DFT results

Within DFT-PBEsol, Cu2InAlO4 (P-3m1, trigonal) is found to have an electron band mass of 0.54 m0.

epsilon-TiH2 (I4/mmm) (-0.5% biaxial strain in the (110) plane) was studied in PET-OMat-S (machine-learned potential), where its wavenumber of the lowest-lying optical phonon at the Brillouin zone centre (negative if imaginary) equals 1074 1/cm.

CoNi2Si6 (Immm, orthorhombic) was studied in DFT-PBEsol, where its unit-cell parameter a equals 3.782 Å, its b equals 5.332 Å, its unit cell dimension c equals 11.34 Å, its theoretical density equals 5.007 g/cm³ and its average nearest-neighbor distance equals 2.301 Å.

Th2N2BrCl (P21/m) (-3% biaxial strain in the (001) plane) was studied in DFT-r2SCAN, where its E_strained − E_unstrained equals 16.39 meV atom⁻¹ and its avg. in-plane stress (+ = tension) equals -4.516 GPa.

Ba4Cu2O3Se3 (Cm, monoclinic) was studied in DFT-PBE, where its electron band mass equals 0.61 m0.

Ga3AlP4 (P3m1, trigonal) (-1% uniaxial strain along [0001]) was studied in DFT (LDA), where its calculated minimum direct band gap equals 1.339 eV.

Within optB88-vdW, Na9Sn4 (Cmcm, orthorhombic) is found to have a mean density of states in a window of roughly ±0.4 eV centred on E_F of 0.284 states/eV per atom.

CdCoO3 (P4/mmm) (started as P4/mmm) was studied in PW91, where its magnetic moment equals 0.48 Bohr magnetons per atom.

In4Ga3AlN8 (P-4, tetragonal) was studied in MACE-MPA-0 (machine-learned potential), where its wavenumber of the lowest-lying optical phonon at the Brillouin zone centre (negative if imaginary) equals 95.32 1/cm.

In the lab, unstrained AlAs (zinc blende, F-43m) shows a band gap of 2.2 eV (300 K). AlAs (F-43m) (on the lattice of AlP) was studied in MS2, where its calculated bandgap equals 1.57 eV.

BaSrHf2O6 (P4/mmm, tetragonal) was studied in HSE06@PBE, where its calculated minimum direct band gap equals 5.730 eV.

ZrTi2CrC4 (C2/m, monoclinic) (+0.5% biaxial strain in the (001) plane) was studied in PET-OMat-S (machine-learned potential), where its volume equals 10.6 Å³/atom.

Within DFT-PBE, InGaAlAs3 (P3m1, trigonal) (-0.75% uniaxial strain along [11-20]) is found to have a unit-cell parameter a of 4.162 Å, a unit cell dimension c of 10.24 Å, a theoretical density of 4.741 g/cm³, an average nearest-neighbor distance of 2.511 Å, a shortest Al–X distance (X in the first shell) of 2.468 Å and a first-shell Al bond distance (max.) of 2.524 Å.

Within MEAM (force field), PtNi5 (Pmmm, orthorhombic) is found to have a volume of 11.6 Å³/atom.

Within DFT-PBEsol, AlTaO4 (Cmc2_1, orthorhombic) (+6.75% shear strain between [001] and [010]) (remark: doubtful) is found to have a harmonic average of the effective mass of holes over crystal directions of 1.322 m0.

TaRe2Mo2P5 (Amm2) was studied in DFT-PBE, where its mean density of states in a window of roughly ±0.2 eV centred on E_F equals 0.516 states/eV per atom.

Hf5SiN8 (I-4, tetragonal) was studied in DFT-r2SCAN (remark: doubtful: it includes the strain energy of another functional's geometry), where its formation enthalpy equals -1.66 eV/atom.

Within PET-MAD-S 1.6+D3(BJ) (machine-learned potential), ScInN2 (R-3m) (+1.2% uniaxial strain along [1-100]) (remark: without LO-TO splitting) is found to have a highest Γ-point phonon frequency of 611 1/cm.

Sn2SiGeS8 (Pmmm, orthorhombic) was studied in SevenNet-0 (machine-learned potential) (remark: doubtful: it relaxed to a cell whose proportions differ from the given one's by over 8%), where its formation enthalpy equals -0.17 eV/atom.

Within DFT-PBEsol, HfTiSiGeO8 (I-4m2, tetragonal) is found to have a formation enthalpy of -2.76 eV/atom.

SnZrO3 (Pm-3m, cubic) was studied in DFT-PBEsol, where its G_H equals 77.08 GPa, its Hill Young's modulus E_H equals 200.9 GPa, its elastic stiffness constant C11 equals 328.7 GPa, its elastic stiffness constant C12 equals 91.17 GPa and its elastic stiffness constant C44 equals 57.31 GPa.

OsSbS (P2_1/c, monoclinic) (+4.5% uniaxial strain along [100]) was studied in DFT-PBEsol, where its first-shell Os bond distance (max.) equals 2.816 Å and its average transverse strain equals -0.968 %.

WReS4 (P2_1/m, monoclinic) (at 6 GPa) was studied in r²SCAN+rVV10, where its volume equals 16.8 Å³/atom.

As measured, Si3N4 (Fd-3m) has a formation enthalpy of -776 kJ/mol (powder, oxide melt drop solution calorimetry). gamma-Si3N4 (Fd-3m) was studied in rSCAN (remark: doubtful: it includes the strain energy of another functional's geometry), where its formation enthalpy equals -1.18 eV/atom.